DFT results

According to WC, FeRh₅ (P4/mmm) has a density of states within about 0.4 eV of the Fermi energy of 1.340 states/eV per atom and a maximum spin magnetic moment on a single atom of 2.421 μB. According to vdW-DF-cx, Al₄Au₃La₂Ge (P4̄m2) (uniaxial [100] strain of -2%) has a density of states within about 0.2 eV of the Fermi energy of 0.385 states/eV per atom. At the PET-OMat-S (machine-learned potential) level, Cu₈Mo (I4/mmm) (remark: without LO-TO splitting) shows a top zone-centre optical mode of 257 cm^-1. According to MACE-MPA-0 (machine-learned potential), Hf3Ni4Zn2 (C2/m) has an average volume per atom of 15.2 Å^3/atom. According to r²SCAN+D3(BJ), C6H16ClN (P31c) (at 1.5 GPa) has an average volume per atom of 7.6 Å^3/atom. Experimentally, C6H16ClN (P31c) at ambient pressure has a volume of 8.60 Å³/atom (120 K, diffraction). At the Hartree-Fock level, NaCsPo (P4/nmm) shows a calculated band-gap energy of 7.11 eV. According to LAK, ReMoTe₄ (P6̄m2) has a density of states within about 0.2 eV of the Fermi energy of 0.606 states/eV per atom. According to DFT-r2SCAN, Ta2Co3NiSi6 (R3m) has a formation energy per atom of -0.32 eV/atom. According to PET-OMat-S+D3(BJ) (machine-learned potential), GaHgCsF₆ (P312) (strained +4.5% in shear between [112̄0] and [11̄00]) has an E(ε) − E(0) of 0.860 meV per atom and a tangential stress of 0.327 GPa. According to DFT-HSE06, Bi₃FeO₇ (C222₁) (remark: not the ground state) has a calculated band-gap energy of 0.00 eV. At the DFT-r2SCAN level, IrFe₅ (Amm2) (strained +0.75% in shear between [100] and [001]) (remark: doubtful) shows a net magnetization of 2.23 μ_B/atom. According to TM, NiPt₂CoFe₆ (P4mm) has a net magnetization of 2.00 μ_B/atom. At the PET-MAD-S 1.6 (machine-learned potential) level, Li₂Se₂BiPS₂ (Pm) shows an average volume per atom of 22.6 Å^3/atom. At the DFT-PBEsol level, TaSrO₃ (I4/mcm) shows a density of states within about 0.2 eV of the Fermi energy of 0.244 states/eV per atom. At the DFT-HSE06 level, PtNi₃Nb₈ (C2/m) shows a formation energy per atom of -0.18 eV/atom. According to DFT-r2SCAN, CuNiRh₆ (C2/m) has a unit-cell edge length a of 8.400 Å, a b lattice parameter of 3.739 Å, a unit-cell edge length c of 7.487 Å, a mass density of 11.67 g/cm3, a nearest-neighbor distance averaged over all atoms of 2.634 Å and a β angle of the conventional unit cell of 116.5 °.